HSE06 run on ZrMo2C2 in Immm, No. 71 finished: ΔEf = -0.43 eV per atom
MACE-MPA-0+D3(BJ) (machine-learned potential) run on perovskite YGaO3 finished: B0 = 188 GPa
PET-OMat-S (machine-learned potential) run on Sn2Ge5Si in P3m1, No. 156, under uniaxial strain of +1.5% in the [0001] direction finished: ΔE vs. the undeformed cell = 1.926 meV atom⁻¹, uniaxial stress (tension positive) = 1.549 GPa
PET-OMat-S (machine-learned potential) run on Mg3Cd3S4Se2 in P4mm, No. 99 finished: lowest optical phonon frequency at Γ (imaginary shown as negative) = 37.77 1/cm
PET-OMat-S (machine-learned potential) run on ScAuO2 in P63/mmc finished: average volume per atom = 14.2 A^3/atom
BEEF-vdW run on Pd2AuCu2 in C2/m, No. 12 finished: average volume per atom = 15.0 A^3/atom
HSE06 run on SrAgSn3 in I4mm finished: DOS within ~0.2 eV of EF = 0.265 states/eV per atom
LDA run on A15 Nb3Sn in Pm-3n, No. 223, under uniaxial strain of -2% in the [111] direction finished: DOS within ~0.2 eV of EF = 1.384 states/eV per atom
r2SCAN run on Zr3CuZn2 in P4/mmm (remark: without LO-TO splitting) finished: top zone-centre optical mode = 191 1/cm
r2SCAN+D3(BJ) run on TeO3 in Pnnm, No. 58 (remark: without LO-TO splitting) finished: top zone-centre optical mode = 846 1/cm
MS-B86bl run on ThOsH6 in R-3m, No. 166, ε_biax = +3% in the (10-10) plane, all other strains zero finished: ΔE vs. the undeformed cell = 10.39 meV atom⁻¹, average in-plane stress (tensile positive) = 6.465 GPa
r2SCAN run on CsNaMg2SbAs in Imm2, No. 44 finished: mean high-frequency relative permittivity = 6.457, orientationally averaged refractive index in the long-wavelength limit = 2.541
PBEsol run on Ge3Si in P-4m2, No. 115, at 2 gigapascals (remark: without LO-TO splitting) finished: top zone-centre optical mode = 405 1/cm
r2SCAN run on Bi2O2Se in I4/mmm, No. 139 finished: lattice constant a = 3.896 angstrom, cell length c = 12.29 angstrom, theoretical density = 9.415 g/cm^3, mean nearest-neighbour distance = 2.516 angstrom, shortest center-to-vertex distance in the O coordination polyhedron = 2.321 angstrom, maximum first-shell O–neighbour separation r_max = 2.321 angstrom [observed: a = 3.88, c = 12.16 Å (tetragonal layered)]
SevenNet-0 (machine-learned potential) run on Hf4VRu in P4/mmm, No. 123 (remark: not the ground state) finished: ΔEf = -0.17 eV per atom
r2SCAN+SOC run on LuTi2Al3Ga in Fmm2, No. 42 finished: DOS within ~0.4 eV of EF = 0.799 states/eV per atom, formation energy referenced to the I4/mmm phases of LuTi2Ga4 and LuTi2Al4 = -3.351 meV atom⁻¹
PET-OMAD-S (machine-learned potential) run on Ti5Rh3 in Im-3m, No. 229 finished: B0 = 167 GPa
EAM (force field) run on PtPd2 in Cmcm, No. 63 finished: lowest optical phonon frequency at Γ (imaginary shown as negative) = 101.2 1/cm
r2SCAN run on Pb4Se2TeS in Cm finished: calculated Eg = 0.83 eV
r2SCAN run on NaCuZnSnSe4 in I-4, No. 82 finished: average volume per atom = 25.7 A^3/atom
MACE-MPA-0 (machine-learned potential) run on MnCo2Al in Fm-3m, No. 225, ε_biax = +1.6% in the (001) plane, all other strains zero (remark: without LO-TO splitting) finished: top zone-centre optical mode = 308 1/cm
PBEsol run on Ca2Au2AsP in C2/m, No. 12 finished: ΔEf = -0.91 eV per atom
PBEsol run on TaMo3S4Se4 in P3m1, No. 156 finished: DOS within ~0.4 eV of EF = 0.223 states/eV per atom
PBEsol run on In5B2Sb3As4 in R3m, No. 160 finished: DOS within ~0.4 eV of EF = 0.127 states/eV per atom